First-principles data

ZnSnPb$_2$S$_4$ (P4/mmm)
functional: PET-MAD-S 1.6 (machine-learned potential)
formation enthalpy: -0.53 eV atom⁻¹

LiLuF$_4$ (LLF) (I4$_1$/a), started as I41/a
functional: PBEsol
formation enthalpy: -3.72 eV atom⁻¹

La$_4$PTe$_3$ (Cmmm)
functional: r²SCAN
formation enthalpy: -1.88 eV atom⁻¹

Sn$_2$Ag$_5$Cu (Pm)
functional: PBEsol
formation enthalpy: -0.02 eV atom⁻¹

CoAuS$_2$ (R$\bar{3}$m)
functional: RPA@r2SCAN
remark: doubtful: it includes the strain energy of another functional's geometry
formation enthalpy: -0.41 eV atom⁻¹

AgPd$_7$ (Fm$\bar{3}$m)
functional: RPA@r2SCAN
formation enthalpy: -0.06 eV atom⁻¹

Ag2SmGe2 (I4/mmm, no. 139)
functional: PBEsol
formation enthalpy: -0.43 eV atom⁻¹

Rh$_2$SrO$_6$ (P$\bar{3}$1m)
functional: SCAN
remark: doubtful: it includes the strain energy of another functional's geometry
formation enthalpy: -1.42 eV atom⁻¹

CaSrAsN (Cmcm)
functional: SevenNet-l3i5 (machine-learned potential)
formation enthalpy: -0.76 eV atom⁻¹

SrVF6 (Fm-3m)
functional: PBEsol
formation enthalpy: -3.28 eV atom⁻¹

CoCuAl4 (C2/m)
functional: LDA
formation enthalpy: -0.25 eV atom⁻¹

Nb4S6TeSe (Pm)
functional: vdW-DF2
remark: doubtful: it includes the strain energy of another functional's geometry
formation enthalpy: -0.94 eV atom⁻¹

SnPdSe$_4$ (C2/m), started as C2/m
functional: MACE-MPA-0 (machine-learned potential)
remark: doubtful: it includes the strain energy of another functional's geometry
formation enthalpy: -0.27 eV atom⁻¹

Zr$_3$CN$_2$ (P$\bar{3}$m1)
functional: LDA
remark: doubtful: it includes the strain energy of another functional's geometry
formation enthalpy: -1.66 eV atom⁻¹

sphalerite (zinc sulphide)
functional: HSE06
formation enthalpy: -0.94 eV atom⁻¹
measured: formation enthalpy -1.07 eV/atom (298 K, thermochemical tables)

In$_5$Ag$_2$ (C2/m)
functional: r²SCAN
remark: doubtful: it includes the strain energy of another functional's geometry
formation enthalpy: 0.03 eV atom⁻¹